spinel lithium orthomolybdate / DFT-r2SCAN / ρ 3.88 g/cm³ / energy above the convex hull of competing phases 15 meV per atom / crystal binding energy relative to isolated atoms 5.19 eV per atom [experiment: Li2MoO4 (R-3): density 3.03 g/cm³ (single crystal)]
N4Ta2Zr3(10-12) surface (space group P63/mmc) / DFT-r2SCAN / surface energy 2.29 J m⁻²
SbSc2Se (space group Fd-3m) / DFT-r2SCAN / atomic volume 22.8 A^3/atom
AcSnGe (space group Cmcm), (131) surface / DFT-r2SCAN / vacuum work function 3.20 eV
Heusler GeLiNi2(110) surface / DFT-r2SCAN / surface energy 1.19 J m⁻²
Pd2B (space group Pnnm), (110) surface, slab: large / DFT-r2SCAN / DFT-r2SCAN adsorption energy of atomic hydrogen -0.36 eV / DFT-r2SCAN adsorption energy of atomic sulfur -0.98 eV / E_ads(H) − E_ads(S) (r2SCAN) 0.62 eV
Bi12MnO20 (space group I222) / DFT-r2SCAN / atomic volume 16.1 A^3/atom [experiment: Bi12MnO20 (I23): volume 16.22 Å³/atom (293 K, diffraction)]
Hf3InS6(001) surface (space group C2/m) / r2SCAN+rVV10 / surface energy 0.18 J m⁻²
Hf2ZrO6 (space group P21/c) / DFT-HSE06 / formation energy from the elements -3.62 eV per atom
Sr3TeO6 (space group P21/c) / DFT-HSE06 / calculated smallest valence-to-conduction band separation at the same k-point 5.42 eV / calculated fundamental gap including spin–orbit effects 5.23 eV / ρ 5.44 g/cm³ / energy above the convex hull of competing phases -174 meV per atom
OsInGa2 (space group Pmn21), (210) surface / r2SCAN+rVV10 / surface energy 1.75 J m⁻²
SrAl2C2 (space group P-3m1) / the study of doping limits (r2SCAN, against HSE06's band edges) / p-type pinning level E_pin − E_VBM 0.14 eV / n-type doping limit (E_CBM − EF) -0.82 eV